First-principles data

YLaLi2Se4 [P2/m, no. 10]
functional: LDA (VWN)
mh* (harmonic average over directions): 0.802 m0

Zn2STe [P3m1], +1.2% biaxial strain in the (11-20) plane
functional: Stillinger-Weber (force field)
remark: without LO-TO splitting
ω_max(Γ): 431 cm⁻¹

ordered Rb0.5Na0.5Ag2AuS2 [C2/m, no. 12]
functional: BLYP
bulk modulus B: 16 GPa

Rb2CaCl2I2 [I4/mmm], at 1.5 GPa
functional: r2SCAN meta-GGA
a-axis lattice constant: 5.270 Å
unit-cell parameter c: 17.98 Å
D_calc: 3.563 g cm⁻³
mean nearest-neighbour distance: 3.018 Å
minimum distance from Ca to its nearest neighbors: 2.635 Å
longest Ca bond length in the first coordination shell: 2.635 Å

NaAgZnSnS4 [I-4]
functional: GGA-PBEsol
arithmetic mean of the Voigt and Reuss shear moduli: 14.86 GPa
VRH-averaged elastic modulus E: 40.65 GPa
highest Γ-point phonon frequency of the simulation cell: 336.4 cm⁻¹
mixing energy relative to Ag2ZnSnS4 and Na2ZnSnS4 in the I-42m structure: 1.109 meV per atom
Voigt-Reuss-Hill Poisson ratio ν_VRH: 0.368

Cu2NiPt [I4/mmm, no. 139]
functional: EAM (force field)
softest optical mode frequency at q = 0 (negative if unstable): 148.1 cm⁻¹

ZrCu2SiGe [Cmcm]
functional: DFT-LDA
volume: 14.3 Å³ per atom

B7P2Bi3Sb2 [R3m, no. 160]
functional: r2SCAN meta-GGA
calculated smallest valence-to-conduction band gap at the same k-point: 0.202 eV

PdPtHfSc [F-43m, no. 216]
functional: GGA-PBEsol
volume: 17.6 Å³ per atom

GaCu4Hf [F-43m, no. 216]
functional: HISS+SOC
remark: without LO-TO splitting
ω_max(Γ): 340 cm⁻¹

AlLiCs2Cl6 [P-3m1, no. 164]
functional: r2SCAN+SOC
calculated energy band gap: 5.50 eV

Al2SnFe3 [P4/mmm, no. 123]
functional: PET-OMat-S (machine-learned potential)
softest optical mode frequency at q = 0 (negative if unstable): 125.8 cm⁻¹

PtRu2Sc3 [Cmmm, no. 65]
functional: r2SCAN meta-GGA
electron-phonon coupling strength λ: 0.154
electronic mean free path ℓ at 300 K: 23.02 nm

ordered In0.25Ga0.75P0.25Sb0.75 [Cm, no. 8]
functional: TPSS
electronic density of states near the Fermi level (within about 0.2 eV): 0.411 states/eV per atom

ScGe2BiSe5 [P3m1, no. 156]
functional: rVV10
bulk modulus B: 33 GPa

beta-TeO3, under uniaxial strain of +3% in the [0001] direction, other dimensions fixed
functional: RS-DDH
calculated energy band gap: 2.80 eV
measured: unstrained TeO3 (R-3c): band gap 3.1 eV (reanalysis of a published diffuse reflectance spectrum)

BaZn2Ni [R3m]
functional: OFR2
ΔEf: -0.21 eV/atom

CuScSTe [C2/m, no. 12]
functional: SCAN
remark: doubtful: it includes the strain energy of another functional's geometry
ΔEf: -1.17 eV/atom

SrRa2S3 [Immm, no. 71]
functional: GGA-PBEsol
volume: 32.0 Å³ per atom

Pt3Ti2ZrSi3 [P3m1, no. 156]
functional: HSE06 hybrid DFT
ΔEf: -1.14 eV/atom

Sn2CaSb [P4/mmm, no. 123], -3% (001) biaxial strain
functional: GGA-PBEsol
remark: without LO-TO splitting
ω_max(Γ): 200 cm⁻¹

ordered Mg0.2Cd0.2Zn0.6S0.2Se0.8 [Cm, no. 8]
functional: r2SCAN meta-GGA
mh* (harmonic average over directions): 0.351 m0
highest Γ-point phonon frequency of the simulation cell: 317.1 cm⁻¹
mixing energy relative to Mg2Zn3SSe4 and Cd2Zn3SSe4 in the Cm structure: 5.485 meV per atom

TiSi2C3 [P3m1, no. 156]
functional: r2SCAN meta-GGA
remark: doubtful
CBM effective mass: 1.11 m0

GaAcBaO4 [I4mm, no. 107]
functional: r2SCAN meta-GGA
mh* (harmonic average over directions): 1.312 m0